Crystal & Space group & System & Functional & Remark & Result & experimental value \\
\hline
trigonal HgCdSSe & P3m1, trigonal & - & PBE+D3(BJ) & - & ΔE$_{f}$ -0.37 eV atom⁻¹ & - \\
orthorhombic CuNi$_{3}$ & Pmmm, orthorhombic & - & PBEsol & - & D(E) averaged from about 0.2 eV below to about 0.2 eV above E$_{F}$ 1.410 states/eV per atom; average Fermi velocity 1.987 10⁵ m/s; spin polarization near E$_{F}$ -72.22 %; highest spin moment of any atom 0.546 μ_B & - \\
Pt3Ni3GeSi5 & Pm & +1.2% shear strain between [010] and [001] & PBEsol & - & strain energy per atom 0.592 meV per atom; shearing stress 1.226 GPa & - \\
B2NP & R3m & - & GFN1-xTB (tight binding) & - & directional harmonic mean hole mass ⟨1/m$_{h}$*⟩⁻¹ 0.321 m_0; shear modulus (VRH average) 170.8 GPa; Young's modulus E in the Hill approximation 404.6 GPa; C$_{11}$ 412.3 GPa; C$_{12}$ 83.89 GPa & - \\
orthorhombic InAlTi$_{6}$C$_{2}$ & Pmma, orthorhombic & (100) plane strained biaxially by -1.5% & PBEsol & - & maximum distance from Al to its first-shell neighbors 2.977 Å; lattice strain perpendicular to the (100) planes 1.009 % & - \\
Ru2Co4InAl & R-3m & on the lattice of Fe2Co4InAl & LDA & - & total magnetic moment per atom 0.89 Bohr magnetons per atom & - \\
EuGd2F8 & C2/m & - & PBE+U & - & total magnetic moment per atom 1.91 Bohr magnetons per atom & - \\
Al2AsSb & P3m1 & -3% biaxial strain in the (0001) plane, other dimensions held & PBEsol & without LO-TO splitting & highest-frequency Γ mode without LO–TO splitting 379 cm⁻¹ & - \\
cubic iridium monosilicide (IrSi) & P2$_{1}$3, cubic & - & r2SCAN & - & cell volume per atom 13.3 Å³/atom & IrSi (Pnma): volume = 13.99 Å³/atom (diffraction) \\
monoclinic Mn$_{2}$PBr & Cm, monoclinic & ε_[100] = +2%, uniaxial & r2SCAN & - & total magnetic moment per atom 0.00 Bohr magnetons per atom & - \\
trigonal In$_{3}$CuAg$_{2}$Au$_{9}$ & P3m1, trigonal & - & MACE-MPA-0 (machine-learned potential) & - & cell volume per atom 21.0 Å³/atom & - \\
orthorhombic Si$_{2}$CN$_{4}$ & Aea2, orthorhombic & (001) plane strained biaxially by -1% & PET-OMAD-S (machine-learned potential) & - & cell volume per atom 13.1 Å³/atom & - \\
B2 RuZr & Pm$\bar{3}$m, cubic & - & PBEsol & - & cell volume per atom 16.9 Å³/atom & volume = 17.21 Å³/atom (diffraction) \\
tetragonal In$_{2}$CaSe$_{4}$ & I$\bar{4}$2m, tetragonal & - & PBE+D3(BJ) & - & average electron effective mass 0.18 m_0 & - \\
rhombohedral LaCsCl$_{4}$ & R$\bar{3}$m, rhombohedral & - & SevenNet-l3i5 (machine-learned potential) & - & shear modulus (VRH average) 6.85 GPa; Young's modulus E in the Hill approximation 18.36 GPa; C$_{11}$ 28.53 GPa; C$_{12}$ 19.87 GPa; C$_{13}$ 12.92 GPa; C$_{33}$ 25.30 GPa & - \\
indium phosphide (InP) & - & - & WC & - & average electron effective mass 0.04 m_0 & electron mass = 0.075 m_e (band edge) \\
monoclinic ReWV$_{2}$Zr$_{2}$ & C2/m, monoclinic & - & PBE & - & D(E) averaged from about 0.2 eV below to about 0.2 eV above E$_{F}$ 0.806 states/eV per atom & - \\
TiPTe$_{3}$ & - & ultrathin sheet & MACE-MPA-0 (machine-learned potential) & - & ΔE$_{f}$ -0.35 eV atom⁻¹ & - \\
rhombohedral VZr$_{3}$C$_{2}$N$_{2}$ & R3m, rhombohedral & - & PET-OMAD-S (machine-learned potential) & - & bulk modulus B$_{0}$ 238 GPa & - \\
trigonal GaIn$_{3}$Se$_{3}$S & P3m1, trigonal & (0001) plane strained biaxially by +0.5% & PBE0@PBE & - & computed E$_{g}$ (direct) 1.607 eV & - \\
Sn3SeTe2 & C2/m & - & r2SCAN & - & ΔE$_{f}$ -0.30 eV atom⁻¹ & - \\
monoclinic AlBP$_{2}$ & C2/m, monoclinic & - & LDA & - & ΔE$_{f}$ -0.24 eV atom⁻¹ & - \\
trigonal In$_{9}$ScLa$_{2}$ & P$\bar{3}$m1, trigonal & (0001) plane strained biaxially by +1% & PBEsol & doubtful & strain energy per atom 1.706 meV per atom & - \\
IrZrP2 & P4/nmm & - & PBE & - & D(E) averaged from about 0.2 eV below to about 0.2 eV above E$_{F}$ 0.436 states/eV per atom; C$_{11}$ 192.8 GPa; C$_{12}$ 205.4 GPa; C$_{13}$ 96.59 GPa; C$_{33}$ 254.4 GPa; C$_{44}$ 72.52 GPa & - \\
Ga3AlN4 & P3m1 & at 20 GPa & HSE06@PBE & - & computed band gap 4.38 eV & Al0.25Ga0.75N (alloy): optical gap = 4.2 eV (film, nanostructure, 10 K, approximate absorption edge, waveguide layer in GaN quantum dot heterostructure, photoluminescence excitation) \\
cubic GaCuPt & F$\bar{4}$3m, cubic & - & MACE-MPA-0 (machine-learned potential) & - & cell volume per atom 16.1 Å³/atom & - \\
orthorhombic sodium oxide (Na$_{2}$O) & Pnma, orthorhombic & ε_[100] = +1%, uniaxial & r2SCAN & doubtful & directional harmonic mean hole mass ⟨1/m$_{h}$*⟩⁻¹ 1.299 m_0 & - \\
monoclinic Zn$_{2}$MgBe$_{2}$O$_{5}$ & Cm, monoclinic & (001) plane strained biaxially by -3% & PBEsol & - & strain energy per atom 11.06 meV per atom; avg. in-plane stress (+ = tension) -6.253 GPa & - \\
tetragonal PbSnSi$_{6}$ & P$\bar{4}$2m, tetragonal & - & PBEsol & - & ΔE$_{f}$ 0.21 eV atom⁻¹ & - \\
tetragonal Ta$_{2}$ScK$_{2}$O$_{8}$ & P4/mmm, tetragonal & - & PBE & - & computed band gap 0.00 eV & - \\
trigonal AlGa$_{2}$N$_{3}$ & P3m1, trigonal & - & GLLB-SC & - & average electron effective mass 0.23 m_0 & - \\
rhombohedral MnP$_{2}$FeO$_{6}$ & R3, rhombohedral & - & PBE & - & highest spin moment of any atom 4.328 μ_B & - \\